First-principles data

BLYP run on zinc-blende CuBr, under uniaxial strain of +1.6% in the [110] direction (remark: without LO-TO splitting) finished: highest phonon wavenumber at q = 0 (without LO–TO splitting) = 106 cm⁻¹ [measured: unstrained CuBr (F-43m): highest zone-centre phonon = 135 cm⁻¹ (77 K, inelastic neutron scattering)]
DFT-r2SCAN run on ScAuSi (P-6m2), -0.5% biaxial strain in the (0001) plane finished: out-of-plane strain normal to (0001) = 0.389 %
SCAN run on zinc-blende BP finished: volume = 11.6 A^3/atom [measured: volume = 11.68 Å³/atom (diffraction)]
rigid-ion Morse (force field) run on rock-salt NiO, -1% equibiaxial strain in (110) finished: strain-induced change in total energy = 2.270 meV atom⁻¹, average in-plane stress (σxx + σyy)/2 (tensile > 0) = -4.013 GPa
DFT (LDA) run on SrBiSe2F, 2D sheet, in the SrBiS2F lattice finished: ionization potential = 5.31 eV
DFT-PBE run on TaNb2VC2 (Cm, no. 8) finished: volume = 13.4 A^3/atom
DFT (LDA) run on SnCdSSe, 2D sheet, +1.6% in-plane biaxial strain finished: theoretical band gap Eg = 0.83 eV
DFT-PBEsol run on TaNbO5 (C2/m), -1.2% uniaxial strain along [010] finished: CBM effective mass = 0.71 mₑ
DFT-PBE run on NiC (Fm-3m) finished: density of electronic states g(E) within roughly 0.2 eV on either side of the Fermi level = 0.657 states/eV per atom
PET-MAD-S 1.6 (machine-learned potential) run on Hf2TaNbC4 (Imma, no. 74), ordered, space group Imma, 46% unlike pairs finished: total-energy difference E − E(ordered P2/m) = 0.177 meV atom⁻¹
DFT-PBEsol run on SrMgO2 (R-3m, no. 166), at p = 4 GPa finished: theoretical Eg (direct) = 3.576 eV
EAM (force field) run on L12 AuCu3 (Pm-3m), at 12 GPa finished: volume = 12.4 A^3/atom [measured: AuCu3 (Pm-3m) at ambient pressure: volume = 13.08 Å³/atom (diffraction)]
DFT-PBEsol run on Pt2InP (Pmn21, no. 31) finished: theoretical band gap Eg = 0.00 eV
DFT-PBEsol run on CoHg3O4 (Cm) finished: volume = 15.6 A^3/atom
DFT-PBEsol run on RhCu (Pmma, no. 51), under uniaxial strain of +2.4% in the [010] direction finished: density of electronic states g(E) within roughly 0.2 eV on either side of the Fermi level = 1.343 states/eV per atom, mean carrier speed at the Fermi energy = 2.470 10⁵ m/s, spin polarization near the Fermi level = -12.10 %, largest atomic spin magnetic moment = 0.639 Bohr magnetons
DFT (LDA) run on TiNbSi4 (P21/m, no. 11) finished: density of electronic states g(E) within roughly 0.4 eV on either side of the Fermi level = 0.437 states/eV per atom
DFT-PBE run on Hf3Zr3N4 (C2/m, no. 12) finished: unit cell dimension a = 15.77 Å, length of lattice vector b = 3.247 Å, unit-cell edge length c = 5.621 Å, calculated density = 10.06 g/cm³, mean nearest-neighbor separation = 2.282 Å, β (conventional cell) = 96.90 deg
optB88-vdW run on Ga2SeS (P-6m2), P-6m2 order with 0% unlike pairs (remark: doubtful: it includes the strain energy of another functional's geometry) finished: relative energy taking the P-6m2 atomic ordering with 33% unlike-species pairs as zero = -0.268 meV atom⁻¹
r²SCAN+D3(BJ) run on Sn2S3Se (P21/m, no. 11) finished: theoretical Eg (direct) = 1.258 eV
SevenNet-l3i5 (machine-learned potential) run on Hf3Zr2O4N (R3m) finished: bulk modulus B0 = 268 GPa
rigid-ion Morse (force field) run on GeSiO4 (Cmmm, no. 65), under uniaxial strain of +0.8% in the [100] direction finished: strain-induced change in total energy = 0.597 meV atom⁻¹, axial stress under uniaxial loading (tensile positive) = 2.654 GPa
SevenNet-l3i5 (machine-learned potential) run on ScAlTa2O8 (P2, no. 3) (remark: without LO-TO splitting) finished: highest phonon wavenumber at q = 0 (without LO–TO splitting) = 806 cm⁻¹
DFT-PBE run on alpha-Si3N4, -1.5% equibiaxial strain in (0001) finished: theoretical Eg (direct) = 5.002 eV [measured: unstrained Si3N4 (P31c): optical gap = 5.6 eV (powder, diffuse reflectance edge)]
DFT-PBEsol run on HfTaAlC (P63mc, no. 186) finished: density of electronic states g(E) within roughly 0.4 eV on either side of the Fermi level = 0.289 states/eV per atom